First-principles data

(010) delta-tungsten trioxide surface, terminated by 2 O over W₂O₃, from the bulk band edges by HSE -> ionization energy 8.88 eV
(10-11) skutterudite Co₂Ge₃S₃ surface, terminated by GeS₂ over Ge, from the bulk band edges by r²SCAN -> ionization energy 4.71 eV
(0001) manganese phosphorus triselenide surface (R-3, #148), terminated by 3 Se over P, from the bulk band edges by r²SCAN+rVV10 -> ionization energy 5.71 eV
(001) Rh2O3(II)-type ferric oxide surface, terminated by a half-occupied layer of O over O and Fe, from the bulk band edges by r²SCAN+U -> ionization energy 6.98 eV; vs measured: Fe2O3 (hematite (alpha, corundum type), R-3c): ionisation energy = 6.6 eV (film, photoelectron spectroscopy)
(010) 6-manganese tetraphosphide surface (P-1, #2), terminated by a half-occupied layer of P over P, from the bulk band edges by r²SCAN -> ionization energy 5.19 eV
(10-1) C₁₀H₁₂FeN₆O₂PdS₄ surface (P-1, #2), terminated by N (out of CHN) over a half-occupied layer of H, a half-occupied layer of C, H, C, H (out of CHN), HS and O, from the bulk band edges by HSE -> ionization energy 5.66 eV
(001) nickel antimonate surface (P4₂/mnm, #136), terminated by a half-occupied layer of NiO₂ over SbO₂, from the bulk band edges by r²SCAN+U -> ionization energy 7.30 eV
(01-12) 15R-zinc sulfide surface, terminated by a half-occupied layer of Zn over S, Zn, S and Zn, from the bulk band edges by r²SCAN -> ionization energy 6.53 eV; vs measured: ZnS (phase not stated): ionisation energy = 7.5 eV (photothreshold)
(011) CuHgSCl surface (Pmma, #51), terminated by Cl over HgS₂, from the bulk band edges by HSE -> ionization energy 6.06 eV
(10-1) Hg₂(H₄TeO₆)(H₆TeO₆)·2H₂O surface (P-1, #2), terminated by a half-occupied layer of H over H, HO, O, HO₂ (out of HO₃), Hg and Te, from the bulk band edges by r²SCAN+rVV10 -> ionization energy 6.67 eV
(0001) potassium arsenide surface (P6₃/mmc, #194), terminated by K over KAs, from the bulk band edges by r²SCAN+rVV10 -> ionization energy 2.26 eV
C8H4ClN2OTl (P21/c), (012) surface, ending in H over TlH2 and C, from the bulk band edges by HSE -> ionization energy 5.64 eV
barium yttrium gallium telluride Ba₂YGaTe₅ (Cmc2₁, #36), (100) face, terminated by Ba₂YGaTe₅ over Ba₂YGaTe₅, from the bulk band edges by r²SCAN+rVV10 -> ionization energy 4.76 eV
Mg7NiO8 (P4/mmm), (100) surface, ending in Mg3NiO4 over Mg4O4, from the bulk band edges by r²SCAN+U -> ionization energy 5.24 eV
(111) Ni₄TiGeO₈ surface (F-43m, #216), terminated by a half-occupied layer of Ni over 4 O and Ge, from the bulk band edges by HSE -> ionization energy 5.46 eV
lithium niobium oxide Li₂Nb₄O₁₁ (C2/m, #12), (010) face, terminated by Li₂Nb₄O₁₁ over Li₂Nb₄O₁₁, from the bulk band edges by r²SCAN+rVV10 -> ionization energy 7.23 eV